{"formula": "wurtzite Al0.67Sc0.33N with Ga on 16.7% of the cation sites", "case": "(0001) film at 0% biaxial strain, one quasi-random Al24Sc16Ga8N48 cell", "xc": "r²SCAN", "remark": "not checked against measurements", "cell length a [Å]": 3.273, "c lattice parameter [Å]": 5.066}
{"formula": "L12 Ga₃Sc", "sg": "Pm3̄m", "xc": "RPBE", "cell length a [Å]": 4.1678, "observed": "a = 4.092 Å (cubic AuCu3-type, powder X-ray diffraction)"}
{"formula": "AuCu I", "xc": "RPBE", "remark": "the lattice has imaginary phonons at 295 K in one or more functionals", "cell length a [Å]": 2.907, "unit-cell parameter c [Å]": 3.665, "observed": "a = 2.8, c = 3.67 Å (diffraction)"}
{"formula": "Li and Sc co-doped wurtzite ZnO (4.17% and 4.17% of cation sites, respectively)", "case": "relaxed lattice parameters and positions (zero stress), one Zn₄₄Li₂Sc₂O₄₈ SQS, no configurational averaging", "xc": "LDA", "remark": "not checked against measurements", "cell length a [Å]": 3.195, "c lattice parameter [Å]": 5.139}
{"formula": "C15 Al₂Sc", "sg": "Fd3̄m", "xc": "PBEsol", "cell length a [Å]": 7.526, "observed": "a = 7.579 Å (MgCu2 type)"}
{"formula": "rutile TiO₂ with 2 Al_Ti and 1 V_O per 16-f.u. cell", "case": "most energetically favorable configuration examined, (100) film with +2% biaxial misfit strain, symmetry P1, ideal rutile parent-cell axes", "xc": "r2SCAN+rVV10", "remark": "not checked against measurements; the rutile cell can't hold a distortion that may lower it", "a-axis length [Å]": 4.467, "unit cell parameter b [Å]": 4.660, "unit cell parameter c [Å]": 3.000, "volume per formula unit [Å3]": 31.21, "max. cell-angle deviation from 90° [degrees]": 1.1}
{"formula": "layered hexagonal phase of Al₀.₇₅Sc₀.₂₅N with an yttrium cation fraction of 4.17%, constrained to stay flat", "case": "relaxed lattice parameters and positions (zero stress), one Al₃₄Sc₁₂Y₂N₄₈ SQS, no configurational averaging", "xc": "LDA", "remark": "not checked against measurements", "cell length a [Å]": 3.401, "c lattice parameter [Å]": 4.256}
{"formula": "Al₅Ba₅Sn", "sg": "P6̄m2", "xc": "r²SCAN", "cell length a [Å]": 6.083, "unit-cell parameter c [Å]": 11.199, "observed": "a = 6.051, c = 11.09 Å (diffraction)"}
{"formula": "wurtzite Al₀.₆₇Sc₀.₃₃N in which Hf replaces 2.08% of the cations and C replaces 2.08% of the anions", "case": "relaxed lattice parameters and positions (zero stress), one Al₃₁Sc₁₆HfCN₄₇ SQS, no configurational averaging", "xc": "r2SCAN+rVV10", "remark": "not checked against measurements", "cell length a [Å]": 3.284, "c lattice parameter [Å]": 4.969}
{"formula": "layered hexagonal phase of ZnO with a calcium cation fraction of 33.3%, constrained to stay flat", "case": "relaxed lattice parameters and positions (zero stress), one Zn₃₂Ca₁₆O₄₈ SQS, no configurational averaging", "xc": "PBEsol", "remark": "not checked against measurements", "cell length a [Å]": 3.579, "c lattice parameter [Å]": 4.601}
{"formula": "layered hexagonal (held flat) GaN with Ti on 18.8% of the cation sites and compensating vacancies on 6.25% of the cation sites", "case": "stress-free, one quasi-random Ga36Ti9N48 cell", "xc": "r²SCAN", "remark": "not checked against measurements", "cell length a [Å]": 3.342, "c lattice parameter [Å]": 4.575}
{"formula": "layered hexagonal (held flat) GaN with Zn on 25% of the cation sites and Hf on 25% of the cation sites", "case": "stress-free, one quasi-random Ga24Zn12Hf12N48 cell", "xc": "r²SCAN", "remark": "not checked against measurements", "cell length a [Å]": 3.448, "c lattice parameter [Å]": 4.673}
{"formula": "superlattice built from repeated rutile TiO₂/ZrO₂ (100) bilayers", "case": "2 and 1 cation planes in turn, stress-free, space group Pnn2, the ideal rutile cell's axes", "xc": "r2SCAN+rVV10", "remark": "not checked against measurements; the rutile cell can't hold a distortion that may lower it", "a-axis length [Å]": 4.671, "unit cell parameter b [Å]": 4.666, "unit cell parameter c [Å]": 3.089, "volume per formula unit [Å3]": 33.67}
{"formula": "Au₅K", "sg": "P6/mmm", "xc": "r²SCAN", "cell length a [Å]": 5.742, "unit-cell parameter c [Å]": 4.497, "observed": "a = 5.663, c = 4.483 Å (diffraction)"}
{"formula": "beta′-AgZn", "sg": "Pm-3m", "xc": "r²SCAN", "cell length a [Å]": 3.141, "observed": "a = 3.16 Å (β', B2, medium-temperature phase)"}
{"formula": "layered hexagonal phase of AlN with an yttrium cation fraction of 8.33%, constrained to stay flat", "case": "relaxed lattice parameters and positions (zero stress), one Al₄₄Y₄N₄₈ SQS, no configurational averaging", "xc": "PBEsol", "remark": "not checked against measurements", "cell length a [Å]": 3.360, "c lattice parameter [Å]": 4.237}
{"formula": "hcp Tl", "xc": "RPBE", "cell length a [Å]": 3.688, "unit-cell parameter c [Å]": 5.728, "observed": "a = 3.456, c = 5.525 Å (α, hexagonal)"}
{"formula": "wurtzite GaN with Mg on 4.17% of the cation sites and Nb on 2.08% of the cation sites", "case": "stress-free, one quasi-random Ga45Mg2NbN48 cell", "xc": "r²SCAN", "remark": "not checked against measurements", "cell length a [Å]": 3.198, "c lattice parameter [Å]": 5.194}
{"formula": "Al₀.₇₅Sc₀.₂₅N (wurtzite), Si content 18.8% of cation sites, compensating cation vacancies 6.25% of cation sites", "case": "relaxed lattice parameters and positions (zero stress), one Al₂₄Sc₁₂Si₉N₄₈ SQS, no configurational averaging", "xc": "r2SCAN+rVV10", "remark": "not checked against measurements", "cell length a [Å]": 3.224, "c lattice parameter [Å]": 4.845}
{"formula": "AlN with dual cation substitution by Ca (16.7%) and Ta (8.33%) in the layered-hexagonal (h-BN-type) phase, layers held planar", "case": "relaxed lattice parameters and positions (zero stress), one Al₃₆Ca₈Ta₄N₄₈ SQS, no configurational averaging", "xc": "r²SCAN", "remark": "not checked against measurements", "cell length a [Å]": 3.457, "c lattice parameter [Å]": 4.290}
{"formula": "sphalerite-structure Ga₀.₇₅Sc₀.₂₅N:Al (33.3 at.% of cations)", "case": "relaxed lattice parameters and positions (zero stress), one Ga₂₀Al₁₆Sc₁₂N₄₈ SQS, no configurational averaging", "xc": "r²SCAN", "cell length a [Å]": 4.549}
{"formula": "sphalerite-structure Al₀.₆₇Sc₀.₃₃N:Y (4.17 at.% of cations)", "case": "relaxed lattice parameters and positions (zero stress), one Al₃₀Sc₁₆Y₂N₄₈ SQS, no configurational averaging", "xc": "LDA", "remark": "not checked against measurements", "cell length a [Å]": 4.530}
{"formula": "oxygen-deficient wurtzite ZnO (6.25% of O sites vacant, no charge compensation)", "case": "Zn₄₈O₄₅ supercell, cell shape and volume relaxed to zero stress", "xc": "PBEsol", "remark": "not checked against measurements", "cell length a [Å]": 3.197, "c lattice parameter [Å]": 5.153}
{"formula": "zinc blende Al0.75Sc0.25N with Ga on 16.7% of the cation sites", "case": "stress-free, one quasi-random Al28Sc12Ga8N48 cell", "xc": "r2SCAN+rVV10", "cell length a [Å]": 4.510}